Simulation summary

compound, symmetry, theory, theoretical band gap [eV], experimental value
CsI3, Pnma, G0W0 with spin-orbit coupling, 3.40, band gap 1.79 eV (single crystal)